Computed values

GaRhO3 [R3m]; DFT (r2SCAN); volume: 10 Å³/atom
Pd3Sb [#225]; DFT (r2SCAN); volume: 16 Å³/atom
Zn2Cu3Ca [#66]; DFT (r2SCAN); volume: 16 Å³/atom
LaCo2H6 [P6/mmm], no spin; DFT (r2SCAN); volume: 8 Å³/atom
TlSbO3 [R-3]; optB86b-vdW; volume: 18 Å³/atom [experiment: TlSbO3 (P6322): volume 17.40 Å³/atom (diffraction)]
InCuPd2 [#139]; DFT (r2SCAN); volume: 15 Å³/atom
rubidium hydrosulfide [#160]; DFT (r2SCAN); volume: 27 Å³/atom
ThSnO3 [P4/nmm]; r²SCAN+rVV10; volume: 16 Å³/atom